According to DFT (PBEsol), ordered Hf0.5Ti0.5Si (Pmc21, No. 26) (+2.4% strain along the [100] axis, no transverse cell relaxation) has a mean density of states in a window of roughly ±0.2 eV centred on EF of 0.269 states/eV per atom, an E_strained − E_unstrained of 6.767 meV/atom and a longitudinal stress in uniaxial tension (+) or compression (−) of 6.070 GPa.
At the rVV10 level, ordered W0.25Mo0.75Se2 (P-6m2, No. 187) shows a V/N of 21.4 Å^3/atom.
At the SevenNet-0 (machine-learned potential) level, Sc2PtPdBi2 (R3m, No. 160) shows a frequency of the lowest Γ-point optical mode (negative values denote imaginary frequencies) of 42.91 cm^-1.
According to PBE+U, SrNiGeO4 (Pnma, No. 62) has a largest single-site spin moment (m_max) of 1.790 μ_B.
At the DFT-LDA level, YSc2In2N5 (P1) (remark: doubtful: it includes the strain energy of another functional's geometry) shows an energy relative to the ordered C2/m structure of 6.911 meV/atom.
According to r2SCAN meta-GGA, a sheet of WMoS4 (+1% biaxial strain in its plane) has a CBM effective mass of 0.35 m₀.
At the SCAN level, ZnIn2Se4 (Aem2) (-1.2% biaxial strain in the (001) plane) shows a CBM effective mass of 0.13 m₀.
According to DFT-LDA, m-zirconia (biaxially strained by +1.5% in the (001) plane) has a calculated band gap of 3.42 eV. In experiments on unstrained ZrO2 (P21/c), the band gap is 5.5 eV.
At the r2SCAN+rVV10 level, TaVO5 (Pm, No. 6) (using the TaNbO5 cell parameters) shows a calculated band gap of 0.67 eV.
At the MACE-MPA-0 (machine-learned potential) level, CaSnTi2O6 (Pmm2, No. 25) shows a bulk modulus B0 of 74 GPa.
According to DFT (PBEsol), ordered PdGe0.5Si0.5 (Pmn21, No. 31) (biaxially strained by +1.5% in the (001) plane) has a mean density of states in a window of roughly ±0.2 eV centred on EF of 0.237 states/eV per atom, an E_strained − E_unstrained of 4.171 meV/atom and an average in-plane normal stress (+ tensile, − compressive) of 2.909 GPa.
At the PET-OMat-S (machine-learned potential) level, FeNiB2 (Pmc21, No. 26) (uniaxial [010] strain of +1.6%) shows an E_strained − E_unstrained of 2.032 meV/atom and a longitudinal stress in uniaxial tension (+) or compression (−) of 5.082 GPa.
According to DFT-LDA, Hf2Ru2AsP (P-6, No. 174) (biaxially strained by -1% in the (0001) plane) has a mean density of states in a window of roughly ±0.4 eV centred on EF of 0.444 states/eV per atom, an E_strained − E_unstrained of 3.618 meV/atom and an average in-plane normal stress (+ tensile, − compressive) of -3.858 GPa.
At the DFT (PBE) level, Al3As2Sb (C2221, No. 20) shows a ΔHf of -0.36 eV per atom.
According to DFT (PBE), IrPtAl2 (P4/mmm, No. 123) (biaxially strained by +1% in the (001) plane) has a calculated band gap of 0.00 eV.
At the EAM (force field) level, FePd (iron palladium) (R-3m, No. 166) shows an elastic constant C44 of 45.99 GPa, a ν_VRH of 0.361, a longitudinal sound velocity vl (polycrystalline) of 4.888 km/s, an aggregate shear-wave velocity VS of 2.282 km/s and a Debye temperature from elastic constants of 323.0 K.
According to DFT (PBE), PdNiGe2 (P4mm, No. 99) has a density of states at the Fermi energy of 0.296 states/eV per atom and a mean Fermi speed of 6.583 10⁵ m/s.
According to r2SCAN meta-GGA, a sheet of GaTe (on the lattice of GaSe) has a CBM effective mass of 0.28 m₀.
At the HSE06@PBE level, Cs2BaSnBr2Cl4 (I4/mmm, No. 139) (using the Cs2PbSnBr2Cl4 cell parameters) shows a calculated smallest direct gap of 3.849 eV.
At the DFT (PBEsol) level, BaSrZrHfO6 (Pmmm) (at 7.5 GPa) shows an a of 4.086 angstrom, a b-axis length of 5.781 angstrom, a unit-cell parameter c of 5.785 angstrom, a density of 7.178 g cm⁻³, an average nearest-neighbour interatomic distance of 2.206 angstrom and a shortest Sr nearest-neighbour distance of 2.870 angstrom.
According to MS2, Pt2ReGa (Fm-3m, No. 225) (using the Pt2MnGa cell parameters) has a mean density of states in a window of roughly ±0.2 eV centred on EF of 1.036 states/eV per atom, a mean Fermi speed of 3.151 10⁵ m/s and a largest single-site spin moment (m_max) of 0.036 μ_B.
According to r2SCAN meta-GGA, a sheet of CoF2 has a magnetization M of 1.00 μB per atom.
At the DFT (PBE) level, antifluorite potassium hexabromorhenate (remark: not the ground state) shows a calculated band gap of 1.05 eV.
According to DFT (PBEsol), ordered Ta0.5Nb0.5Al3 (P4/mmm, No. 123) (biaxially strained by -0.5% in the (001) plane) has an a of 3.807 angstrom, a unit-cell parameter c of 8.552 angstrom, a density of 5.838 g cm⁻³, an average nearest-neighbour interatomic distance of 2.692 angstrom, a shortest Al nearest-neighbour distance of 2.692 angstrom and a longest Al bond length in the first coordination shell of 2.866 angstrom.
At the PBE+D3(BJ) level, LiBaBi (P-62m, No. 189) shows an elastic constant C13 of 21.64 GPa, an elastic constant C33 of 62.99 GPa and an elastic constant C44 of 27.79 GPa.
According to DFT (PBEsol), TiTaO4 (Pmn21) has a magnetization M of 0.08 μB per atom.
According to MACE-MPA-0 (machine-learned potential), La2LuScO6 (Pm) has a bulk modulus B0 of 85 GPa.
According to SevenNet-0 (machine-learned potential), Pb2PdHgO4 (P4/mmm, No. 123) has a V/N of 18.9 Å^3/atom.
According to PBE+D3(BJ), MgZn6Se7 (R3m) (+0.8% biaxial strain in the (0001) plane) has a direction-averaged hole mass mh (harmonic mean) of 0.284 m₀.
At the DFT (PBEsol) level, Cd4S2SeTe (P3m1, No. 156) (10% unlike-species pairs, P3m1 ordering) shows a density of 5.419 g cm⁻³, an average nearest-neighbour interatomic distance of 2.586 angstrom, an a of 4.269 angstrom and a unit-cell parameter c of 27.98 angstrom.
At the DFT (PBEsol) level, FePtNi2 (Pmma, No. 51) (biaxially strained by +1.5% in the (100) plane) shows a longest Pt bond length in the first coordination shell of 2.635 angstrom and a (100) out-of-plane strain of -1.042 %.
According to BLYP+D3(BJ), moschelite (mercurous iodide) (I4/mmm, No. 139) (remark: doubtful: it relaxed to a cell whose proportions differ from the given one's by over 8%) has a CBM effective mass of 0.13 m₀.